Simulation summary

[PBE+D3(BJ)] CuNi₃I₈ (space group C2/m), 2D sheet, 1 monolayer: WF = 5.26 eV
[GGA-PBE] antifluorite K₂Te, Sb substituting for Te, sublattice concentration 1/8: maximum local spin moment = 0.253 μB
[GGA-PBEsol] ordered Si₀.₅Ge₀.₃₇₅Sn₀.₁₂₅ (space group P3m1), neutral Ge-on-Si antisite (next to 4 Ge), 32-atom cell, chemical potentials of the pure elements: E_f = -0.07 eV
[GGA-PBE] ordered W₀.₅Mo₀.₅S₂ (space group C2/m), 2D sheet, 3 ML: ionization potential = 5.24 eV
[GGA-PBE] K3Cl2Br (space group Immm), (001) surface, 6.9 Å film: computed band gap Eg = 3.88 eV
[GGA-PBEsol] CsSrBr₂Cl (space group Pm): average distance from Cl to its 2 nearest neighbors = 2.805 Å, average distance from Br to its 2 nearest neighbors = 2.974 Å
[DFT-LDA] hexagonal MoTe₂, 2D sheet, 1 monolayer: computed smallest valence-to-conduction band gap at the same k-point = 1.117 eV [measured: MoTe2 (P63/mmc): smallest direct gap = 1.06 eV (roughly, as the A exciton's energy, at an unstated temperature, by spectroscopic ellipsometry, on exfoliated multilayer flakes)]
[GGA-PBEsol] MgCdZnO3 (space group P3m1), neutral Li interstitial, 36-atom cell: computed gap between the highest occupied and lowest unoccupied levels = 0.000 eV
[GGA-PBEsol] Li₂GeO₃ (space group Cmc2₁): static εr = 6.8 [measured: static permittivity = 9.5 (single crystal, SAW substrate)]
[r2SCAN+D3(BJ)] ordered Sn₀.₅Ge₀.₅S₀.₅Se₁.₅ (space group Pm), 2D sheet, 2 ML (remark: doubtful): EA = 5.52 eV
[r²SCAN] YNi₅ (space group P6/mmm) (remark: doubtful: it includes the strain energy of another functional's geometry): E_f = -0.30 eV atom⁻¹ [measured: formation enthalpy = -204.6 kJ/mol (298 K, experimental value quoted from Pasturel et al.)]
[PBE+D3] ordered ZnS₀.₅Se₀.₅ (space group P-4m2), neutral missing Zn atom, cell size N_atoms = 32 (remark: doubtful: the moment doesn't fit the electron count, so bands are partly filled on this k-mesh): M_tot per cell = 0.886 μB, maximum local spin moment = 0.208 μB